ErCr6Ge6 (P6/mmm): theory against experiment

Lattice constant c. Calculations give 8.306 Å with PBE. In the lab it is 8.262 Å (polycrystal, 295 K, powder X-ray diffraction).

Lattice constant a. Calculations give 5.097 Å with PBE. In the lab it is 5.151 Å (polycrystal, 295 K, powder X-ray diffraction).